Simulation summary

1. LiF in Pm-3m, at 6 GPa: GW (G0W0@PBE) computed min. direct gap 13.46 eV; vs measured: LiF (Fm-3m) at ambient pressure: optical gap = 12.6 eV (lowest exciton)